DFT results

With DFT (PBE), we obtain for CsCl-type caesium auride (-2.4% uniaxial strain along [001]) a density of 6.640 g/cm³, a mean distance to the nearest neighbour of 3.771 Å, a shortest distance from Au to its first shell of neighbours of 3.771 Å, a longest distance from Au to its first shell of neighbours of 3.771 Å and a mean transverse strain of 0.583 %. Experiment gives unstrained CsAu (CsCl type, Pm-3m) a density of 7.065 g/cm³.
With PET-OMat-S (machine-learned potential), we obtain for aluminium antimonate (P21) (at 1.5 GPa) a volume of 18 Å³/atom.
Calculations on LaPt5 (P6/mmm) (+1.6% uniaxial strain along [1-100]) with rSCAN yield a theoretical band gap of 0.0 eV. Experiment gives unstrained LaPt5 (CaCu5 type, P6/mmm) a band gap of 0 eV (a metal, no gap).
Calculations on MoTe4Ti (P4/mmm) with hybrid DFT (HSE06) yield a largest spin moment on one atom of 1.892 μB.
With PET-OMAD-S+D3(BJ) (machine-learned potential), we obtain for yttrium oxide iodide (P4/nmm) a volume of 22 Å³/atom.
With SevenNet-0 (machine-learned potential), we obtain for indium monoiodide (Cmcm) (at 6 GPa) a volume of 31 Å³/atom. In experiments on InI (Cmcm) at ambient pressure, the volume is 37.35 Å³/atom (diffraction).
With PET-OMAD-S+D3(BJ) (machine-learned potential), we obtain for LiS3Sb (R3c) an elastic constant C44 of 34.06 GPa, a Poisson's ratio (Hill average) of 0.271, a longitudinal speed of sound in a polycrystal of 4.840 km/s, a transverse speed of sound in a polycrystal of 2.714 km/s and an elastic Debye temperature of 337.2 K.
Calculations on TiGe2O6 (C2) (-3% uniaxial strain along [001]) with optB88-vdW (remark: doubtful) yield a hole mass (harmonic mean over directions) of 3.485 m_e.
With PBE+D3(BJ), we obtain for HfSSe3Sn (P3m1) (+2% biaxial strain in the (0001) plane) a hole mass (harmonic mean over directions) of 0.464 m_e, an energy relative to the unstrained cell of 7.972 meV/atom and a mean in-plane stress, positive in tension of 2.582 GPa.
With DFT (PBEsol), we obtain for Al2As3In4N3 (Pmm2) an energy of formation of -0.1 eV/atom.
Calculations on elemental selenium (P3121) (+1% uniaxial strain along [0001]) with r2SCAN+D3(BJ) (remark: doubtful: it relaxed to a cell whose proportions differ from the given one's by over 8%) yield a volume of 27 Å³/atom. Measurements on unstrained Se (P3221) find a volume of 27.10 Å³/atom (diffraction).
Calculations on Al2GaO6Sc (R3) with hybrid DFT (HSE06) yield a theoretical band gap of 6.5 eV.